Calculations on Hg1 Pb4 Sn1 Te6 (P-3m1, no. 164) with DFT-PBE yield an enthalpy of formation of -0.31 eV/atom.
Calculations on Ca1 O3 Pt1 (Cmcm, no. 63) (P = 4 GPa) with DFT-PBE yield a cell volume per atom of 11.5 Å³ per atom. When Ca1 O3 Pt1 (Cmcm) at ambient pressure is measured, the volume is 11.40 Å³/atom (diffraction).
With DFT-r2SCAN, we obtain for Al4 As3 Sb1 (P-43m, no. 215) a calculated minimum vertical band gap of 1.104 eV.
With PET-OMat-S (machine-learned potential), we obtain for CaHoPd2 (Fm-3m) (remark: not the ground state) a cell volume per atom of 21.5 Å³ per atom.